- Heusler MnCu2In: LDA volume per atom 13.8 Å³/atom; vs experiment: volume 15.02 Å³/atom (diffraction)